Computed values

With r2SCAN+rVV10, we obtain for indium orthoniobate in #13 a cell volume per atom of 12.0 Å3/atom. As measured, InNbO4 (P2/c) has a volume of 11.96 Å³/atom (diffraction).
With DFT-r2SCAN, we obtain for Zn$_{3}$In$_{2}$Te$_{6}$ (zinc indium telluride) in #8 a cell volume per atom of 32.2 Å3/atom.
With DFT-r2SCAN, we obtain for rhombohedral K$_{2}$Sn$_{2}$O$_{3}$ in #166 a cell volume per atom of 21.3 Å3/atom. Experimentally, it has a volume of 21.28 Å³/atom (diffraction).
Calculations on MgHg$_{2}$CdS$_{4}$ (magnesium mercury cadmium sulfide) in #121 with r2SCAN+rVV10 yield a cell volume per atom of 24.6 Å3/atom.
With r2SCAN+rVV10, we obtain for InGa$_{3}$Sb$_{4}$ (indium gallium antimonide) in #215 a cell volume per atom of 30.0 Å3/atom.
With DFT-r2SCAN, we obtain for Ge in Fm-3m (no spin) a cell volume per atom of 19.0 Å3/atom. Measurements on Ge (Fd-3m) find a volume of 22.64 Å³/atom (298 K, diffraction).
Calculations on Tb2Co2Tl in Cmmm with DFT-r2SCAN yield a cell volume per atom of 21.2 Å3/atom.
With DFT-r2SCAN, we obtain for SrNi$_{2}$Ge (strontium nickel germanide) in #194 a cell volume per atom of 19.0 Å3/atom.
With DFT-HSE06, we obtain for CaMgO2 in P-4m2 a cell volume per atom of 14.6 Å3/atom.
With DFT-r2SCAN, we obtain for ScTi$_{3}$N$_{4}$ (scandium titanium nitride) in #166 a cell volume per atom of 9.9 Å3/atom.
With DFT-r2SCAN, we obtain for TaWCo$_{6}$ intermetallic in #187 a cell volume per atom of 11.7 Å3/atom.
Calculations on In$_{2}$SiO$_{5}$ in #58 with PBE0 yield a cell volume per atom of 14.3 Å3/atom.
Calculations on Pd6Ag5Ga in Immm with DFT-r2SCAN yield a cell volume per atom of 15.8 Å3/atom.
With DFT-r2SCAN, we obtain for ErMgTl intermetallic in #189 a cell volume per atom of 24.6 Å3/atom.
With r2SCAN+rVV10, we obtain for DyHCl$_{2}$ in #194 a cell volume per atom of 19.3 Å3/atom.
Calculations on Ba$_{2}$VN$_{3}$ (barium vanadium nitride) in #64 with r2SCAN+rVV10 yield a cell volume per atom of 18.2 Å3/atom.
Calculations on Ba3Ga4O9 in P-1 with r2SCAN0 yield a cell volume per atom of 16.5 Å3/atom.
Calculations on Ca2SnO4 in Pbam with r2SCANh yield a cell volume per atom of 12.9 Å3/atom. As measured, it has a volume of 13.02 Å³/atom (diffraction).
With DFT-r2SCAN, we obtain for Mn$_{2}$AlSi (manganese aluminum silicide) in #139 a cell volume per atom of 12.9 Å3/atom.
Calculations on orthorhombic NiGe in Pnma with DFT-PBEsol yield a cell volume per atom of 13.1 Å3/atom. In the lab, it shows a volume of 13.40 Å³/atom (diffraction).
With DFT-r2SCAN, we obtain for ZrTa$_{2}$C$_{2}$ (zirconium tantalum carbide) in #166 a cell volume per atom of 13.5 Å3/atom.
With DFT-r2SCAN, we obtain for Li$_{4}$IrO$_{5}$ (lithium iridium oxide) in #87 a cell volume per atom of 8.6 Å3/atom.
Calculations on Cd2SeS in P3m1 with HSE06+D3 yield a cell volume per atom of 26.1 Å3/atom.
Calculations on Y$_{3}$Sb$_{2}$Te in #139 with DFT-r2SCAN yield a cell volume per atom of 29.7 Å3/atom.
Calculations on AgCdInPo$_{3}$ in #8 with r2SCAN+rVV10 yield a cell volume per atom of 37.0 Å3/atom.
With DFT-r2SCAN, we obtain for Cu$_{2}$GeO$_{3}$ in #36 a cell volume per atom of 12.6 Å3/atom.
With r2SCAN+U, we obtain for V$_{9}$O$_{17}$ (vanadium oxide) in #2 a cell volume per atom of 10.0 Å3/atom. Measurements on V9O17 (P-1) find a volume of 9.96 Å³/atom (diffraction).
Calculations on Li$_{2}$BeI$_{4}$ (lithium beryllium iodide) in #121 with r2SCAN+rVV10 yield a cell volume per atom of 32.9 Å3/atom.
Calculations on triclinic copper(II) tungstate in #2 with r2SCAN+U yield a cell volume per atom of 11.1 Å3/atom. As measured, it has a volume of 11.02 Å³/atom (diffraction).
Calculations on Sr$_{3}$Hg$_{2}$In$_{9}$ intermetallic in #71 with DFT-r2SCAN yield a cell volume per atom of 27.9 Å3/atom.
With vdW-DF3-opt2, we obtain for Zr$_{3}$Te$_{2}$ (zirconium telluride) in #139 a cell volume per atom of 24.9 Å3/atom.
With DFT-r2SCAN, we obtain for La3IrSn in Pnma a cell volume per atom of 31.0 Å3/atom.